TiHf2SiO8 (I-4m2) by PBE -> static relative permittivity 18.1
gallium arsenide, (1 1 0) surface plane, 16.3 Å thick by PBE0@PBE -> ionisation energy 5.61 eV [measured: ionisation energy = 5.47 eV ((110) face)]